Hf3Pd4Bi4 (space group I-42m) | r2SCAN meta-GGA (remark: signs depend on the cell's orientation) | piezoelectric stress coefficient e14: 0.10 C/m2 | piezoelectric stress coefficient e36: 0.09 C/m2
Ge3NiY (space group Cmmm) | r2SCAN meta-GGA | (1/ρ)(dρ/dT) at 300 K: 0.35 % per K | volume resistivity at 77 K: 5.1 micro-ohm cm | ρ_wire (8 nm, 300 K, best of three axes): 35 micro-ohm cm | 300 K current-weighted mean free path of conduction electrons: 8.2 nm | Drude scattering time τ at 300 K: 10 fs | κ_el at 300 K from the Wiedemann–Franz relation: 26 W/(m·K)
CFeN2 (space group P6_3/mmc) | r2SCAN+U and HSE06 | optical dielectric constant: 4.75 | phonon contribution to the static permittivity: 6.08 | refractive index: 2.18 | birefringence δ: 0.825 | reflectance in the transparent region below the gap: 0.138 | electronic polarizability: 5.83 Å³ per formula unit
AsBe2P3Si2 (space group C2), electron transport | r2SCAN with spin–orbit coupling | highest power factor normalised by the relaxation time at 300 K with a Seebeck coefficient of magnitude no less than 100 microvolts per K: 5.4 ×10¹⁰ W/(m K² s) | highest power factor normalised by the relaxation time at 600 K with a Seebeck coefficient of magnitude no less than 100 microvolts per K: 25 ×10¹⁰ W/(m K² s)
Cs2RbPaSe4 (space group P2/m) | r2SCAN+rVV10 (remark: without LO-TO splitting) | highest Γ-point phonon frequency: 212 1/cm
EuAg5 (space group P6/mmm) | GGA-PBEsol | a-axis resistivity at 300 K: 14 micro-ohm cm | ρ_c(300 K): 6.1 micro-ohm cm
BaCaMgPSb (space group Cmc2_1), electron transport | HSE06 with spin–orbit coupling | absolute Seebeck coefficient S(T = 300 K) at doping level N = 1e+18 cm⁻³: -396 μV K⁻¹ | absolute Seebeck coefficient S(T = 300 K) at doping level N = 1e+19 cm⁻³: -206 μV K⁻¹ | absolute Seebeck coefficient S(T = 300 K) at doping level N = 1e+20 cm⁻³: -66 μV K⁻¹ | absolute Seebeck coefficient S(T = 300 K) at doping level N = 1e+21 cm⁻³: -18 μV K⁻¹
AlBiS5Sr2 (space group Cmc2_1) | r2SCAN meta-GGA | max. EO coefficient r_ij: 5.01 pm/V | maximum electro-optic figure of merit n³r: 71.6 pm/V | largest electro-optic n³r normalised to the permittivity along the field: 2.95 pm/V
O3PY3 (space group C2/m), electron transport | r2SCAN with spin–orbit coupling | largest ratio of power factor to scattering time at 300 K: 12 ×10¹⁰ W/(m K² s) | largest ratio of power factor to scattering time at 600 K: 20 ×10¹⁰ W/(m K² s) | largest ratio of power factor to scattering time at 900 K: 23 ×10¹⁰ W/(m K² s)
CaMg2S3 (space group P-3m1) | r2SCAN meta-GGA | F_vib(50 K): 40 meV/atom | F_vib(100 K): 38 meV/atom | F_vib(200 K): 26 meV/atom | F_vib(298 K): 3 meV/atom | F_vib(600 K): -107 meV/atom | F_vib(1000 K): -313 meV/atom
skutterudite CoAs3 (space group Im-3), at 300 K | r2SCAN meta-GGA | phononic part of the thermal conductivity: 24 W/(m·K) | phonon thermal conductivity of the isotopically pure crystal: 24 W/(m·K) | κ_lat (grain size 100 nm): 10 W/(m·K) | lattice thermal diffusivity: 11 mm²/s | constant-volume volumetric heat capacity ρc_v: 2.19 MJ/(m³ K) | C_v-weighted anharmonic phonon linewidth as % of frequency: 0.23 [expt.: thermal conductivity = 12.5 W/(m K) (polycrystal, 99.6% dense, 295 K, measured total)]
MnSnSb2O8 (space group Cmmm) | r2SCAN+U | ΔH_f: -1.81 eV atom⁻¹